cubic cesium trichlorostannate (space group Pm-3m, cubic), structure relaxed with r2SCAN+rVV10; QSGW with the vertex; computed minimum direct band gap 2.27 eV; vs experimental value: optical gap = 2.83 eV (at room temperature, by diffuse reflectance, on a powder)
defect chalcopyrite ZnGa2S4 (space group I-4), on the r2SCAN structure; PBE0; computed minimum direct band gap 4.22 eV
tetragonal magnesium fluoride, using the r²SCAN-relaxed structure; QSGW; computed minimum direct band gap 14.87 eV; vs experimental value: band gap = 12.2 eV
rock-salt CsF (space group Fm-3m); BLYP; computed minimum direct band gap 5.43 eV
rhombohedral antimony tritelluride (space group R-3m, rhombohedral); r²SCANh; computed minimum direct band gap 0.84 eV
rhombohedral chromium trifluoride (space group R-3c, rhombohedral); r²SCANh; computed minimum direct band gap 4.60 eV
epsilon-tellurium tetraiodide, structure relaxed with r2SCAN+rVV10; G₀W₀@HSE06; computed minimum direct band gap 2.83 eV
orthorhombic strontium plumbate (space group Pnma, orthorhombic), using the r²SCAN-relaxed structure; G₀W₀@HSE06; computed minimum direct band gap 1.78 eV; vs experimental value: band gap = 1.76 eV (optical)